cubic Pt3Hf (Pm-3m) (with the lattice vectors of TiPt3) was studied in DFT-PBEsol, where its electron-phonon coupling constant λ equals 0.025 and its electrons' mean free path at 300 K equals 157.2 nm.
wolframite-type WMgO4 (P2/c) (+1% (001) biaxial strain) was studied in hybrid DFT (HSE06), where its lattice constant a equals 4.738 Å, its lattice constant b equals 5.742 Å, its lattice constant c equals 4.886 Å, its density equals 6.801 g/cm³, its mean distance to the nearest neighbour equals 1.868 Å and its shortest distance from O to its first shell of neighbours equals 1.784 Å. In experiments on WMgO4 (wolframite, P2/c), a = 4.689, b = 5.675, c = 4.928 Å (powder x-ray diffraction, on the paper's own axes). In experiments on unstrained WMgO4 (monoclinic, P2/c), the density is 6.8 g/cm³.
Within rVV10, tetragonal V3S2 (I4/mmm) is found to have a lowest optical phonon at the zone centre (negative if imaginary) of 82.87 cm⁻¹.
Within vdW-DF3-opt1, cubic Al3Ti ([110] axis strained by +1%, remaining dimensions unchanged) (remark: without LO-TO splitting) is found to have a top optical phonon of 344 cm⁻¹.